- Al2Au8Mg (space group No. 12): EAM (force field) mean atomic volume 17.2 A^3/atom
- Cu4AgNi3 (space group No. 25): PBEsol mean atomic volume 11.6 A^3/atom
- InSc2Cd (space group No. 12): PET-MAD-S 1.6 (machine-learned potential) mean atomic volume 22.1 A^3/atom
- NbTi2ScC4 (space group No. 74): PET-OMAD-S (machine-learned potential) mean atomic volume 10.7 A^3/atom
- ZnMgSe2 (space group No. 65): HSE06 mean atomic volume 25.9 A^3/atom
- Ni2PtCoSiGe (space group No. 44): r2SCAN mean atomic volume 12.3 A^3/atom
- Ga3AlMn4Ir4Fe4 (space group No. 215): LDA (remark: doubtful) mean atomic volume 12.0 A^3/atom
- Ni5Nb3Sb5 (space group No. 5): SevenNet-l3i5 (machine-learned potential) mean atomic volume 20.1 A^3/atom
- ScInGaCrO6 (space group R3): HSE06 mean atomic volume 10.9 A^3/atom
- AgMgBa (space group No. 129): r2SCAN mean atomic volume 32.0 A^3/atom
- beta-manganese selenide: r2SCAN mean atomic volume 26.0 A^3/atom; vs observed: volume 24.64 Å³/atom (diffraction)
- AlAu3Mn2 (space group No. 99): r2SCAN mean atomic volume 16.5 A^3/atom
- NiMo2W3 (space group No. 38): r2SCAN mean atomic volume 15.0 A^3/atom
- Nb2Ta2CN (space group No. 156): PBEsol mean atomic volume 13.5 A^3/atom
- PdSr2Ba (space group No. 63): MACE-MPA-0 (machine-learned potential) mean atomic volume 41.4 A^3/atom
- Sn3MoVTe10 (space group No. 8): MACE-MPA-0 (machine-learned potential) mean atomic volume 30.0 A^3/atom
- TaAlTiNaO6 (space group No. 146): PBEsol mean atomic volume 11.5 A^3/atom
- YCaS2 (space group No. 12): PBEsol mean atomic volume 21.1 A^3/atom
- Rh2TiHfSi2 (space group No. 31): PBEsol mean atomic volume 14.8 A^3/atom
- K2NiF4-type calcium orthogermanate: PBEsol (remark: doubtful: it relaxed to a cell whose proportions differ from the given one's by over 8%) mean atomic volume 11.6 A^3/atom; vs observed: Ca2GeO4 (Pnma): volume 14.46 Å³/atom (295 K, diffraction)
- Rh4ZrSc5 (space group No. 123): PET-OMat-S (machine-learned potential) mean atomic volume 18.2 A^3/atom
- SrPd2P4 (space group I4/mmm): r2SCAN mean atomic volume 19.4 A^3/atom
- Sc3YTe8 (space group No. 5): r2SCAN mean atomic volume 28.4 A^3/atom
- Mg2Ti4CN (space group P-3m1): r2SCAN mean atomic volume 15.0 A^3/atom
- CaRu2BSnSi (space group P4mm): HSE06 mean atomic volume 16.5 A^3/atom
- Al2GaIn7P8Sb2 (space group No. 6): MACE-MPA-0+D3(BJ) (machine-learned potential) mean atomic volume 25.5 A^3/atom
- LaY4P5 (space group Immm): SevenNet-0 (machine-learned potential) mean atomic volume 23.8 A^3/atom
- GaIn2Mg5 (space group No. 139): PET-OMAD-S (machine-learned potential) mean atomic volume 21.3 A^3/atom
- TaAg2PO6 (space group No. 12): PET-MAD-S 1.6 (machine-learned potential) mean atomic volume 13.4 A^3/atom
- KNaNb2O6 (potassium sodium niobate) (space group No. 123): SevenNet-l3i5+D3(BJ) (machine-learned potential) mean atomic volume 12.9 A^3/atom
- Sc4Ni2ZnGa (space group R-3m): r2SCAN mean atomic volume 17.1 A^3/atom
- CaZrSiGeO7 (space group P1): PBEsol mean atomic volume 13.0 A^3/atom